Simulation summary

[PBE+U] Tl2Co2Si2O7 (Ama2): enthalpy of formation = -2.12 eV atom⁻¹
[LAK] InSb (P-6m2): density of states N(E) averaged over approximately EF ± 0.2 eV = 0.500 states/eV per atom
[GGA-PBEsol] tetragonal Y₂AuO₄ (No. 139) (remark: doubtful): density of states N(E) averaged over approximately EF ± 0.2 eV = 0.058 states/eV per atom
[WC] cubic mercuric sulfate (HgSO₄) (No. 216): electron effective mass = 0.44 m_0
[r²SCAN] Rb2WO4 (Fd-3m) (remark: doubtful: it includes the strain energy of another functional's geometry): enthalpy of formation = -2.31 eV atom⁻¹
[EAM (force field)] monoclinic Ta₂WMo₂ (No. 12), (001) plane strained biaxially by +1.5%, remaining dimensions unchanged: strain energy Es = 12.50 meV per atom, average in-plane stress (tensile positive) = 7.791 GPa
[MACE-MPA-0 (machine-learned potential)] RuNiSi4 (R-3m) (remark: without LO-TO splitting): highest Γ-point phonon frequency = 343 1/cm
[PW91] 2H-tungsten diselenide, external pressure of 6 GPa: computed bandgap energy = 0.58 eV; vs observed: WSe2 (P63/mmc) at ambient pressure: band gap = 1.2 eV (indirect)
[SevenNet-0 (machine-learned potential)] hcp silver: V/N = 18.1 Å³ per atom; vs observed: volume = 17.81 Å³/atom (diffraction)
[GGA-PBE] alpha-lithium antimonide: V/N = 19.7 Å³ per atom; vs observed: volume = 19.88 Å³/atom (diffraction)
[LDA] TiZrSi4 (Amm2), on the lattice of TiVSi4: density of states N(E) averaged over approximately EF ± 0.2 eV = 0.207 states/eV per atom
[GGA-PBE] C15 ZrCo₂, spin polarization neglected: density of states N(E) averaged over approximately EF ± 0.2 eV = 1.310 states/eV per atom, total energy with respect to the ferromagnetically initialised solution = 0.31 meV per Co atom
[HSE06@PBE] rhombohedral Zn₂SnGeO₆ (No. 146), +1.5% uniaxial strain parallel to [0001]: computed Eg^dir = 3.143 eV
[vdW-DF-C09] monoclinic MgCdZnO₃ (No. 4), ε_biax = -1.5% in the (001) plane: computed bandgap energy = 0.92 eV
[rev-vdW-DF2] hexagonal WHfS₄ (No. 187): volumetric mass density = 6.880 g/cc, mean nearest-neighbour distance = 2.484 Å, unit-cell parameter a = 3.336 Å, lattice constant c = 12.28 Å, average nearest-neighbor distance at the 6-coordinate Hf site = 2.514 Å
[GGA-PBEsol] LuNbO4 (P-4m2) (remark: without LO-TO splitting): highest Γ-point phonon frequency = 656 1/cm
[GGA-PBEsol] trigonal InAl₂BP₄ (No. 156), -0.75% uniaxial strain parallel to [0001]: V/N = 19.3 Å³ per atom
[GGA-PBEsol] monoclinic RuCo (No. 12): magnetic moment = 0.48 μB per atom
[GGA-PBE] trigonal Au₇In₃Sn₂Bi₃ (No. 156) (remark: doubtful): longest Au bond length in the first coordination shell = 3.421 Å
[GGA-PBEsol] cubic Cs₂LiIrC₆N₆ (No. 225), ε_biax = +2.4% in the (001) plane: strain energy Es = 2.884 meV per atom, average in-plane stress (tensile positive) = 1.050 GPa
[GGA-PBEsol] tetragonal Cd₂HgTe₃ (No. 119): unit-cell parameter a = 4.611 Å, lattice constant c = 19.40 Å, volumetric mass density = 6.510 g/cc, mean nearest-neighbour distance = 2.814 Å, shortest center-to-vertex distance in the Hg coordination polyhedron = 2.821 Å, longest Hg bond length in the first coordination shell = 2.821 Å
[LDA] SrPbTi2O6 (P4/mmm), +2% biaxial strain in the (001) plane, other dimensions held: electron effective mass = 0.61 m_0
[r²SCAN] L10 CoPt: density of states N(E) averaged over approximately EF ± 0.2 eV = 0.740 states/eV per atom, average vF = 4.619 10⁵ m/s, DOS spin polarization near EF = -59.67 %, largest local spin magnetic moment μ_spin = 2.152 μ_B; vs observed: ordered moment = 1.7 μB (for Co, on a powder)
[GGA-PBE] trigonal TaAsBr (No. 164): density of states N(E) averaged over approximately EF ± 0.4 eV = 0.466 states/eV per atom
[GGA-PBE] tetragonal Rb₃TiF₇ (No. 127), -0.5% uniaxial strain parallel to [100]: lattice constant c = 6.047 Å, volumetric mass density = 3.495 g/cc, mean nearest-neighbour distance = 2.264 Å, shortest center-to-vertex distance in the Rb coordination polyhedron = 2.826 Å, longest Rb bond length in the first coordination shell = 3.121 Å, average transverse strain = 0.172 %; vs observed: unstrained Rb3TiF7 (K3SiF7 type, P4/mbm): a = 8.202, c = 5.979 Å; unstrained Rb3TiF7 (phase not stated): density = 3.63 g/cm³
[GGA-PBE] monoclinic Mg₂C₂O₃Se₃ (No. 5) (remark: doubtful): electron effective mass = 1.81 m_0
[PBE+D3(BJ)] bismuth-IV: density of states N(E) averaged over approximately EF ± 0.4 eV = 0.558 states/eV per atom
[SCAN] orthorhombic SrBaZr₂O₆ (No. 25): computed Eg^dir = 4.097 eV
[SevenNet-0 (machine-learned potential)] tetragonal KNaTa₂O₆ (No. 123), ε_biax = -2.4% in the (110) plane: V/N = 12.5 Å³ per atom
[GGA-PBEsol] Mn6AgZnN2 (P4/mmm), +0.8% uniaxial strain along [100]: density of states N(E) averaged over approximately EF ± 0.2 eV = 0.807 states/eV per atom, DOS spin polarization near EF = -14.64 %, largest local spin magnetic moment μ_spin = 3.182 μ_B, strain energy Es = 0.549 meV per atom, σ (uniaxial, tension positive) = 2.001 GPa
[PBE+D3] ThCr2Si2-type BaCu₂S₂, +2% uniaxial strain parallel to [100]: computed Eg^dir = 0.331 eV; vs observed: unstrained BaCu2S2 (α, Pnma): band gap = 2.3 eV
[GGA-PBE] trigonal YbCrMnBi₂ (No. 156), ε_biax = +2% in the (0001) plane (remark: 4f moments left out): magnetic moment = 0.10 μB per atom